First-principles data

compound & space group & case & functional & remark & result & experiment \\
\hline
Sc$_2$Ge$_2$Te$_5$ & P$\bar{3}$m1 & +2.4% biaxial strain in the (0001) plane, other dimensions held & HSE & - & calculated smallest direct gap 1.126 eV & - \\
In$_2$PAs & P$\bar{4}$m2 & - & r²SCAN & without LO-TO splitting & top optical phonon 297 cm⁻¹ & - \\
cubic perovskite potassium nickel trifluoride & - & +2.4% uniaxial strain along [110] & mBJ & - & largest spin moment on one atom 1.854 μB & unstrained KNiF3 (perovskite, Pm-3m): ordered moment = 1.9 μB (for Ni, neutron diffraction) \\
HfCrC$_2$ & R$\bar{3}$m & - & r²SCAN & - & net moment 0.47 μB per atom & - \\
rhombohedral tungsten disulfide & - & -3.6% biaxial strain in the (0001) plane & GFN1-xTB (tight binding) & - & volume 16.0 Å³ per atom & unstrained WS2 (R3m): volume = 17.74 Å³/atom (diffraction) \\
Ga$_5$YN$_6$ & P3m1 & - & GGA-PBEsol & - & mean electron mass 0.16 electron masses & - \\
MoNi & P4/mmm & +1.6% biaxial strain in the (001) plane, other dimensions held & r²SCAN & without LO-TO splitting & top optical phonon 221 cm⁻¹ & - \\
NbW2MoS5Te3 & Pm & -3% biaxial strain in the (001) plane & r²SCAN & - & calculated band gap 0.00 eV & - \\
Co$_3$Cu & Pmmm & - & GGA-PBEsol & - & density 9.394 g/cm³; mean distance to the nearest neighbour 2.420 Å; lattice constant a 2.455 Å; lattice constant b 3.519 Å; lattice constant c 4.919 Å; mean distance from the Cu site to its 12 nearest neighbours 2.480 Å & - \\
InAlO$_3$ & R32 & - & SevenNet-l3i5 (machine-learned potential) & - & elastic constant C44 77.76 GPa; Poisson's ratio (Hill average) 0.307; longitudinal speed of sound in a polycrystal 7.212 km/s; transverse speed of sound in a polycrystal 3.804 km/s; elastic Debye temperature 571.1 K & - \\
Al$_2$NP & R3m & +1% biaxial strain in the (0001) plane & PBE+D3(BJ) & - & strain normal to the (0001) plane -0.419 % & - \\
C15 Laves phase TaV$_2$ & - & - & rVV10 & - & calculated band gap 0.00 eV & band gap = 0 eV (C-15, a metal, no gap) \\
CdZnS$_2$ & P$\bar{4}$m2 & +2.25% biaxial strain in the (001) plane, other dimensions held & PBE+D3(BJ) & - & calculated band gap 1.41 eV & - \\
Bi$_2$TeSe & P3m1 & +1% biaxial strain in the (0001) plane & PBE+D3(BJ) & doubtful: the gap is so narrow that the bands may be crossed or inverted & calculated smallest direct gap 0.143 eV & - \\
FeCoPtNi & Pmm2 & - & GGA-PBE & - & net moment 1.37 μB per atom & Fe0.25Co0.25Ni0.25Pt0.25 (alloy, Fm-3m): saturation moment per atom = 1.456 μB (50 K, isothermal magnetization curve) \\
In$_4$PAs$_2$Sb & R3m & +3% biaxial strain in the (0001) plane & GGA-PBEsol & - & volume 30.3 Å³ per atom & - \\